Compound & Space group & System & experiment & Theory & Remark & Mean atomic volume [Å3/atom] \\
\hline
TaZrN & P4/nmm & - & - & optPBE-vdW & - & 15.0 \\
tetragonal ZrO$_2$ & P4$_2$/nmc & - & volume = 11.13 Å³/atom (diffraction) & PET-MAD-S 1.6 (machine-learned potential) & - & 11.3 \\
CuInAl4O8 & F-43m & - & - & r2SCANh & - & 9.8 \\
delafossite CuRhO2 & R-3m & - & volume = 11.71 Å³/atom (diffraction) & DFT (PBEsol) & - & 11.5 \\
tetragonal MgGeP$_2$ & P$\bar{4}$m2 & - & - & DFT (PBEsol) & - & 21.8 \\
tetragonal GeSi$_4$ & I$\bar{4}$m2 & at p = 1 GPa & - & DFT-LDA & - & 19.8 \\
trigonal In$_2$GaP$_3$ & P3m1 & biaxially strained by -1.5% in the (0001) plane & - & r2SCAN meta-GGA & - & 23.4 \\
TaRuN & P4/nmm & - & - & r2SCAN meta-GGA & - & 11.9 \\
orthorhombic In$_4$NAs$_3$ & Pmm2 & - & - & r2SCAN meta-GGA & - & 24.6 \\
rhombohedral MgRh$_5$ & R32 & at p = 6 GPa & - & SCAN+rVV10 & - & 13.4 \\
orthorhombic TaWCN & Pmn2$_1$ & - & - & r2SCAN meta-GGA & - & 10.5 \\
tetragonal RbNa$_2$SbO$_4$ & I$\bar{4}$2m & biaxially strained by +2% in the (001) plane & - & DFT (PBEsol) & - & 17.3 \\
V2NbMoC3 & R3m & - & - & DFT (PBEsol) & - & 10.6 \\
rhombohedral Pb$_4$ZnSSe$_4$ & R3m & - & - & r2SCAN meta-GGA & - & 34.0 \\
tetragonal Ti$_4$NiCu$_3$ & P4mm & - & - & SevenNet-0 (machine-learned potential) & - & 14.3 \\
shcherbinaite (V$_2$O$_5$) & - & biaxially strained by -3% in the (100) plane & unstrained V2O5 (Pmmn): volume = 12.65 Å³/atom (diffraction) & DFT (PBEsol) & - & 12.2 \\
tetragonal In$_2$SbAs & I$\bar{4}$2d & - & - & r2SCAN meta-GGA & - & 31.7 \\
trigonal SnGeTiO$_6$ & P312 & - & - & MACE-MPA-0+D3(BJ) (machine-learned potential) & - & 10.6 \\
ZrCo2P2 & P-3m1 & +2% uniaxial strain along [11-20] & - & r2SCAN meta-GGA & - & 14.0 \\
trigonal ZnHgSeTe & P3m1 & biaxially strained by -3% in the (001) plane & - & r2SCAN meta-GGA & - & 27.8 \\
tetragonal AgZn$_2$GaS$_4$ & I$\bar{4}$2m & - & - & DFT-LDA & - & 19.5 \\
monoclinic MoZr$_2$N & C2/m & - & - & N12 & - & 16.3 \\
monoclinic VP$_2$ & C2/m & - & - & r2SCAN meta-GGA & - & 13.6 \\
rhombohedral GaAl$_2$B$_2$N$_5$ & R3m & biaxially strained by -2.25% in the (0001) plane & - & r2SCAN meta-GGA & - & 8.5 \\
trigonal In$_2$GaTe$_3$ & P$\bar{3}$m1 & biaxially strained by +2% in the (0001) plane & - & vdW-DF2 & - & 35.1 \\
orthorhombic GaAl$_2$P$_3$ & Immm & - & - & r2SCAN meta-GGA & - & 16.4 \\
Mg2SnSe4 & I-42m & - & - & PET-OMat-S (machine-learned potential) & - & 29.7 \\
monoclinic Cu$_4$Zr$_2$Se$_3$S$_3$ & Cm & - & - & r2SCAN meta-GGA & - & 20.2 \\
SrRuGa & P4/nmm & - & - & MS-B86bl & - & 24.3 \\
monoclinic C$_2$F$_4$S$_2$ & P2$_1$/c & - & - & HSE06+D3(BJ) & doubtful: it relaxed to a cell whose proportions differ from the given one's by over 8% & 16.4 \\
α-quartz SiO$_2$ & P3$_2$21 & at p = 4 GPa & SiO2 (P3221) at ambient pressure: volume = 12.57 Å³/atom (diffraction) & mBEEF & - & 11.9 \\
cubic Sc$_6$BCSn$_2$ & Fm$\bar{3}$m & - & - & PET-OMAD-S (machine-learned potential) & - & 18.7 \\